Calculated properties

crystal	space group	system	functional	result	measured
WHf2Se3Te3	Cm	under an applied pressure of 4 GPa	r2SCAN+rVV10	length of lattice vector a 18.82 Å; b-axis length 3.613 Å; c-axis lattice parameter 6.255 Å; D_calc 9.065 g cm⁻³; nearest-neighbor distance averaged over all atoms 2.648 Å; average distance from the Hf site to its 6 nearest neighbors 2.710 Å	-
TiW2CrN2	P4mm	-	r2SCAN	length of lattice vector a 2.981 Å; c-axis lattice parameter 7.522 Å; D_calc 12.31 g cm⁻³; nearest-neighbor distance averaged over all atoms 2.087 Å	-
Hf3Mo2Se9Te	P3m1	-	r2SCAN+rVV10	length of lattice vector a 3.627 Å; c-axis lattice parameter 31.20 Å; D_calc 7.314 g cm⁻³; nearest-neighbor distance averaged over all atoms 2.630 Å; min. Te–1NN distance 2.769 Å; longest Te–X distance (X = first-shell neighbor) 2.769 Å	-
CaAg2	Imma	+2% biaxial strain parallel to (001)	r2SCAN	length of lattice vector a 4.776 Å; b-axis length 7.439 Å; c-axis lattice parameter 7.949 Å; D_calc 6.017 g cm⁻³; nearest-neighbor distance averaged over all atoms 2.901 Å; min. Ca–1NN distance 3.231 Å	CaAg2 (Imma): a = 4.68, b = 7.26, c = 8.14 Å (diffraction, on the paper's own axes)
C18H19Cl2FeN6O3S2	Cc	-	rVV10	length of lattice vector a 8.783 Å; b-axis length 22.11 Å; c-axis lattice parameter 11.44 Å; D_calc 1.670 g cm⁻³; nearest-neighbor distance averaged over all atoms 1.213 Å; lattice angle β of the conventional cell 91.29 deg	a = 8.924, b = 22.248, c = 11.251 Å (single crystal, 100 K, single-crystal synchrotron X-ray diffraction, on the paper's own axes)
Sr2ScNbO6	Fm-3m	-	HSE06	length of lattice vector a 8.084 Å; D_calc 5.143 g cm⁻³; nearest-neighbor distance averaged over all atoms 2.156 Å	-
MnNiGe	P63/mmc	ferromagnetic alignment	PBEsol	length of lattice vector a 4.012 Å; c-axis lattice parameter 5.161 Å; D_calc 8.599 g cm⁻³; nearest-neighbor distance averaged over all atoms 2.404 Å	MnNiGe (MnNiGe type, hexagonal, P63/mmc): a = 4.066, c = 5.391 Å
U4Te3O4	I4/mmm	+3% uniaxial strain along [001]	PBEsol	length of lattice vector a 3.896 Å; c-axis lattice parameter 27.75 Å; D_calc 11.03 g cm⁻³; nearest-neighbor distance averaged over all atoms 2.532 Å; min. U–1NN distance 2.253 Å; longest U–X distance (X = first-shell neighbor) 2.354 Å	unstrained U4Te3O4 (I4/mmm): a = 4.01, c = 27.54 Å (single crystal, single-crystal X-ray diffraction)
chalcopyrite-type ZnSnP2	-	+2% biaxial strain parallel to (001)	HSE06	length of lattice vector a 5.779 Å; c-axis lattice parameter 11.12 Å; D_calc 4.400 g cm⁻³; nearest-neighbor distance averaged over all atoms 2.446 Å; min. Sn–1NN distance 2.525 Å; longest Sn–X distance (X = first-shell neighbor) 2.525 Å	unstrained ZnSnP2 (I-42d): a = 5.651 Å; unstrained ZnSnP2 (chalcopyrite, I-42d): density 4.53 g/cm³ (from lattice constants)
ordered Ga0.875Al0.125Te0.25Se0.75	P3m1	uniaxially strained by -2% along [1-100]	r2SCAN+D3(BJ)	length of lattice vector a 3.784 Å; c-axis lattice parameter 32.68 Å; D_calc 5.035 g cm⁻³; nearest-neighbor distance averaged over all atoms 2.462 Å; min. Te–1NN distance 2.588 Å; longest Te–X distance (X = first-shell neighbor) 2.598 Å	-
AlIn2Sb3	Imm2	-	r2SCAN	length of lattice vector a 5.977 Å; D_calc 6.425 g cm⁻³; nearest-neighbor distance averaged over all atoms 2.924 Å	-
CaZnBiSb	I4/mmm	-	r2SCAN	length of lattice vector a 4.426 Å; c-axis lattice parameter 22.00 Å; D_calc 6.721 g cm⁻³; nearest-neighbor distance averaged over all atoms 3.011 Å; min. Sb–1NN distance 2.779 Å; longest Sb–X distance (X = first-shell neighbor) 2.779 Å	-
La3CoInS7	P63	ISPIN = 1	PBEsol	length of lattice vector a 9.944 Å; c-axis lattice parameter 6.211 Å; D_calc 5.088 g cm⁻³; nearest-neighbor distance averaged over all atoms 2.508 Å	La3CoInS7 (P63): a = 10.131, c = 6.276 Å (173 K, diffraction)
P	R-3m	-	r2SCAN+D3(BJ)	length of lattice vector a 8.094 Å; c-axis lattice parameter 10.80 Å; D_calc 2.015 g cm⁻³; nearest-neighbor distance averaged over all atoms 2.182 Å	P (α white, I-43m): density 1.83 g/cm³ (293 K)
C4H12Si	Pnma	under an applied pressure of 8 GPa	HSE06+D3	length of lattice vector a 11.54 Å; b-axis length 6.901 Å; c-axis lattice parameter 5.574 Å; D_calc 1.321 g cm⁻³; nearest-neighbor distance averaged over all atoms 1.127 Å; min. C–1NN distance 1.081 Å	C4H12Si (Pnma): a = 13.131, b = 8.198, c = 6.329 Å (single crystal, 100 K, single-crystal X-ray diffraction, on the paper's own axes)
Y2Ni2Zn	Immm	-	r2SCAN	length of lattice vector a 4.215 Å; b-axis length 5.352 Å; c-axis lattice parameter 8.100 Å; D_calc 6.554 g cm⁻³; nearest-neighbor distance averaged over all atoms 2.617 Å; min. Y–1NN distance 2.806 Å	-
ordered Cd0.5Hg0.5S0.5Te0.5	P3m1	+1% biaxial strain parallel to (11-20)	r2SCAN	length of lattice vector a 4.425 Å; c-axis lattice parameter 7.307 Å; D_calc 6.400 g cm⁻³; nearest-neighbor distance averaged over all atoms 2.646 Å; min. Hg–1NN distance 2.579 Å; longest Hg–X distance (X = first-shell neighbor) 2.798 Å	-
ScCoC	P42/mmc	no spin	PBEsol	length of lattice vector a 3.531 Å; c-axis lattice parameter 6.028 Å; D_calc 5.121 g cm⁻³; nearest-neighbor distance averaged over all atoms 1.951 Å	-
IrAl8	I4/mmm	-	r2SCAN	length of lattice vector a 8.360 Å; c-axis lattice parameter 3.919 Å; D_calc 4.947 g cm⁻³; nearest-neighbor distance averaged over all atoms 2.708 Å; min. Al–1NN distance 2.685 Å; longest Al–X distance (X = first-shell neighbor) 2.909 Å	-
C15H26O3S	P1	under an applied pressure of 0.5 GPa	rVV10	length of lattice vector a 5.050 Å; b-axis length 6.243 Å; c-axis lattice parameter 12.22 Å; D_calc 1.352 g cm⁻³; nearest-neighbor distance averaged over all atoms 1.126 Å; min. O–1NN distance 0.987 Å	-
Al4GaN4As	I-4m2	uniaxially strained by +1.5% along [001]	r2SCAN	length of lattice vector a 3.251 Å; c-axis lattice parameter 23.73 Å; D_calc 4.086 g cm⁻³; nearest-neighbor distance averaged over all atoms 1.972 Å; min. As–1NN distance 2.362 Å; longest As–X distance (X = first-shell neighbor) 2.362 Å	-
KBaP	F-43m	-	HSE06	length of lattice vector a 7.630 Å; D_calc 3.101 g cm⁻³; nearest-neighbor distance averaged over all atoms 3.304 Å	-
GdCoIn5	P4/mmm	-	PBEsol	length of lattice vector a 4.517 Å; c-axis lattice parameter 7.408 Å; D_calc 8.682 g cm⁻³; nearest-neighbor distance averaged over all atoms 2.821 Å	a = 4.568 Å (single crystal, X-ray diffraction)
C12H10Cl2HgN2O4	P-1	-	HSE06+D3	length of lattice vector a 3.857 Å; b-axis length 6.373 Å; c-axis lattice parameter 14.77 Å; D_calc 2.434 g cm⁻³; nearest-neighbor distance averaged over all atoms 1.259 Å; min. Hg–1NN distance 2.428 Å	a = 3.83, b = 6.563, c = 14.583 Å (single crystal, 298 K, single-crystal X-ray diffraction, on the paper's own axes)